Ba3Cu2In2O5Se2 (I4/mmm): theory against experiment

Band gap
- lab: 1.32 eV (powder, diffuse reflectance)
- calculated, HSE06: 0.98 eV
- calculated, r²SCAN: 0.26 eV